MACE-MPA-0+D3(BJ) (machine-learned potential) gives Li2Mg2CO (space group R3m) a bulk modulus K of 92 GPa.

LDA+SOC gives germanium monosulfide (space group P63/mmc) a DOS near EF (about ±0.2 eV) of 0.104 states/eV per atom.

GGA-PBE predicts that In (space group I4/mmm) has a DOS near EF (about ±0.2 eV) of 0.470 states/eV per atom and an average band velocity magnitude at EF of 14.32 10⁵ m/s.

GGA-PBEsol gives AgLiZnS2 (space group I-4m2) a hole effective mass (harmonic mean over directions) of 0.498 m_0.

DFT-LDA predicts that Sc2GaN3 (space group P-3m1) has a theoretical Eg^dir of 1.917 eV.

GFN1-xTB (tight binding) gives HfTi3O8 (space group Immm) (+2.4% biaxial strain in the (001) plane) a cell volume per atom of 10.1 Å³ per atom.

GGA-PBE predicts that an ultrathin sheet of indium monoselenide (remark: without LO-TO splitting) has a top zone-centre optical mode of 216 cm-1.

EAM (force field) predicts that Fe2Ni (space group P-3m1) (+1% biaxial strain in the (0001) plane) has a strain energy per atom of 2.101 meV atom⁻¹ and a half-trace of the in-plane stress tensor (compression negative) of 2.854 GPa.

HSE06@PBE predicts that YLuO3 (space group R-3c) has a theoretical band gap Eg of 5.38 eV.

GGA-PBEsol predicts that HfAuAl (space group F-43m) has a Poisson's ratio (Hill) of 0.300, a polycrystalline longitudinal elastic wave velocity vl of 4.460 km/s, a transverse wave speed cT in a polycrystalline solid of 2.385 km/s and a Debye temperature ΘD from the average sound velocity of 292.3 K.

r2SCAN meta-GGA gives RhCoAl2 (space group P4/mmm) a magnetic moment of 0.09 μB/atom.

r2SCAN+rVV10 gives Hf3TiO8 (space group P-4m2) a theoretical Eg^dir of 2.717 eV.

r2SCAN meta-GGA gives Zr3Sn (space group Fm-3m) (+4.5% uniaxial strain along [111], other dimensions held) a DOS near EF (about ±0.2 eV) of 1.555 states/eV per atom, an average band velocity magnitude at EF of 2.087 10⁵ m/s, a strain energy per atom of 21.95 meV atom⁻¹ and an axial stress under uniaxial loading (tensile positive) of 6.695 GPa.

GGA-PBEsol predicts that a sheet of NbReS4 (+0.8% biaxial strain in its plane) has a conduction band minimum below the vacuum level of 4.70 eV.

GGA-PBEsol predicts that Ba3Sn2 (space group P43212) (+1% uniaxial strain along [001]) has a strain energy per atom of 0.494 meV atom⁻¹ and an axial stress under uniaxial loading (tensile positive) of 0.448 GPa.

GGA-PBEsol predicts that NaLiTaNbO6 (space group R3) has an electron effective mass of 1.02 m_0.

HSE06 hybrid DFT gives an ultrathin sheet of MgCdCl4 (on the lattice of MgZnCl4) an ionisation energy of 8.69 eV.

PET-MAD-S 1.6 (machine-learned potential) gives Os2P3C (space group Pmn21) (at 8 GPa) a cell volume per atom of 13.6 Å³ per atom.

GGA-PBEsol gives copper(I) sulfide (space group Pn-3m) a cell volume per atom of 19.2 Å³ per atom. In experiments on Cu2S (P43212), the volume is 15.02 Å³/atom (diffraction).

PET-MAD-S 1.6 (machine-learned potential) gives Nb4CS3 (space group P3m1) (remark: without LO-TO splitting) a top zone-centre optical mode of 609 cm-1.

rSCAN gives Pb3HfTi2O9 (space group Cmmm) (remark: doubtful: it includes the strain energy of another functional's geometry) a formation energy from the elements of -2.66 eV atom⁻¹.

optB88-vdW predicts that Ga4NPAs2 (space group P-42m) (at 2 GPa) (remark: doubtful) has a DOS near EF (about ±0.2 eV) of 0.059 states/eV per atom.

r2SCAN meta-GGA predicts that α-vanadium pentoxide (space group Pmmn) has a theoretical band gap Eg of 2.03 eV. When V2O5 (Pmmn) is measured, the optical gap is 2.47 eV (orthorhombic alpha-V2O5, powder, UV-Vis absorption).

DFT-LDA predicts that BAl3As4 (space group Amm2) (-1.5% biaxial strain in the (100) plane) has a hole effective mass (harmonic mean over directions) of 0.255 m_0.